Simulation summary

## Cd5ZnSSe5 (No. 146), +1% biaxial strain in the (0001) plane
HSE06 results
lattice constant a: 7.460 Å
lattice constant c: 20.68 Å
density: 5.271 g/cm³
mean distance to the nearest neighbour: 2.544 Å
shortest distance from Cd to its first shell of neighbours: 2.548 Å
longest distance from Cd to its first shell of neighbours: 2.680 Å

## ilmenite-type LiNbO3 (R-3)
HSE06 results
lattice constant a: 5.198 Å
lattice constant c: 14.29 Å
density: 4.404 g/cm³
mean distance to the nearest neighbour: 1.931 Å
shortest distance from O to its first shell of neighbours: 1.875 Å
longest distance from O to its first shell of neighbours: 2.265 Å
observed: a = 5.212, c = 14.356 Å (powder, Powder X-ray Rietveld refinement); LiNbO3 (R3c): density = 4.647 g/cm³ (single crystal, congruent composition)

## NaAlAsH (P63mc), -1% uniaxial strain along [11-20]
r²SCAN results
lattice constant a: 3.982 Å
lattice constant c: 10.85 Å
density: 2.826 g/cm³
mean distance to the nearest neighbour: 2.048 Å
shortest distance from Al to its first shell of neighbours: 1.658 Å
longest distance from Al to its first shell of neighbours: 1.658 Å

## Hf2ZrSe2Te4 (No. 156), -0.8% uniaxial strain along [11-20]
r²SCAN+D3(BJ) results
lattice constant a: 3.903 Å
lattice constant c: 19.80 Å
density: 7.130 g/cm³
mean distance to the nearest neighbour: 2.789 Å
shortest distance from Te to its first shell of neighbours: 2.863 Å
longest distance from Te to its first shell of neighbours: 2.915 Å

## Sc4TiVNi6 (C2/m), at 5 GPa
r²SCAN results
lattice constant a: 8.345 Å
lattice constant b: 6.043 Å
lattice constant c: 7.085 Å
density: 6.136 g/cm³
mean distance to the nearest neighbour: 2.467 Å
shortest distance from Ti to its first shell of neighbours: 2.418 Å

## RbKAu2Se2 (Amm2)
r²SCAN results
lattice constant a: 6.833 Å
lattice constant b: 6.686 Å
lattice constant c: 8.295 Å
density: 5.928 g/cm³
mean distance to the nearest neighbour: 2.757 Å
mean distance from Se to its 2 nearest neighbours: 2.437 Å

## CdMg4SSe4 (No. 119)
r²SCAN results
lattice constant a: 4.200 Å
lattice constant c: 29.49 Å
density: 3.559 g/cm³
mean distance to the nearest neighbour: 2.550 Å

## NbCoP (No. 189)
r²SCAN results
lattice constant a: 6.032 Å
lattice constant c: 3.632 Å
density: 7.959 g/cm³
mean distance to the nearest neighbour: 2.346 Å

## CuAlS2 (P63/mmc)
r²SCAN results
lattice constant a: 3.538 Å
lattice constant c: 13.66 Å
density: 3.470 g/cm³
mean distance to the nearest neighbour: 2.202 Å
observed: CuAlS2 (I-42d): density = 3.45 g/cm³

## AsF4 (No. 1), at 3 GPa
rVV10 results
lattice constant a: 4.630 Å
lattice constant b: 4.554 Å
lattice constant c: 6.500 Å
density: 4.028 g/cm³
mean distance to the nearest neighbour: 1.769 Å
shortest distance from As to its first shell of neighbours: 1.732 Å

## MgPb2SSe2 (No. 164)
r²SCAN results
lattice constant a: 4.139 Å
lattice constant c: 10.31 Å
density: 6.824 g/cm³
mean distance to the nearest neighbour: 2.883 Å

## α-rhombohedral B
r²SCAN results
lattice constant a: 4.900 Å
lattice constant c: 12.52 Å
density: 2.483 g/cm³
mean distance to the nearest neighbour: 1.720 Å
shortest distance from B to its first shell of neighbours: 1.667 Å
longest distance from B to its first shell of neighbours: 2.014 Å
observed: a = 4.916, c = 12.575 Å (powder X-ray diffraction); B (β-rhombohedral, R-3m): density = 2340 kg/m³